Computed values

orthorhombic nickel monogermanide (Pnma) (no spin) was studied in DFT (r2SCAN), where its compression modulus equals 149 GPa.
Within DFT (r2SCAN), D022 NbNi3 is found to have a compression modulus of 230 GPa.
Within r2SCAN+rVV10, tungstia (Pnma) is found to have a compression modulus of 78 GPa. When WO3 (P21/c) is measured, the bulk modulus is 27 GPa.
Within DFT (r2SCAN), ScWOs2B2 (P-62m) is found to have a compression modulus of 302 GPa.
Within DFT (PBE), B6Cr2Gd (Immm) is found to have a compression modulus of 232 GPa.
Cs2F6NaSb (P4/nmm) was studied in r2SCAN+rVV10, where its compression modulus equals 28 GPa.
Within DFT (r2SCAN), Mg3Cd5B4 (P-6m2) is found to have a compression modulus of 85 GPa.
Within DFT (PBE), B1 yttrium monoselenide is found to have a compression modulus of 79 GPa. Measurements on it find a bulk modulus of 82 GPa.
orthorhombic lanthanum orthoborate was studied in DFT (PBE), where its compression modulus equals 101 GPa.
Al2MoNbTi4 (I4/mmm) was studied in DFT (r2SCAN), where its compression modulus equals 144 GPa.
Within DFT (r2SCAN), Li4NaO5Ta (C2/m) is found to have a compression modulus of 96 GPa.
Within DFT (PBE), Au2GdSi2 (I4/mmm) is found to have a compression modulus of 112 GPa.
Cs3Zn4Sb5O18 (P-1) was studied in r2SCAN+rVV10, where its compression modulus equals 65 GPa.
cubic Laves phase Ir2Sr was studied in DFT (r2SCAN), where its compression modulus equals 160 GPa. As measured, it has a bulk modulus of 148.7 GPa (cubic Laves phase C15 (MgCu2 type)).
Within DFT (r2SCAN), B2CoIr2Y (Cmmm) (no spin) is found to have a compression modulus of 249 GPa.
Within DFT (r2SCAN), half-Heusler AuDySn is found to have a compression modulus of 92 GPa.
VRhGe (Pnma) (no spin) was studied in DFT (r2SCAN), where its compression modulus equals 206 GPa.
BaCdNa2P2 (Pmc21) was studied in r2SCAN+rVV10, where its compression modulus equals 39 GPa.
Hg3MoO6 (P-1) was studied in r2SCAN+rVV10, where its compression modulus equals 49 GPa.
Within r2SCAN+rVV10, Cs2F6LiSb (P4/nmm) is found to have a compression modulus of 33 GPa.
YMgAl (Imma) was studied in DFT (r2SCAN), where its compression modulus equals 62 GPa.
Within DFT (r2SCAN), BeCo3Re2 (P63/mmc) (no spin) is found to have a compression modulus of 324 GPa.
Within DFT (r2SCAN), CrN2W (Cmcm) is found to have a compression modulus of 272 GPa.
Within DFT (PBE), VPt (P4/mmm) is found to have a compression modulus of 244 GPa.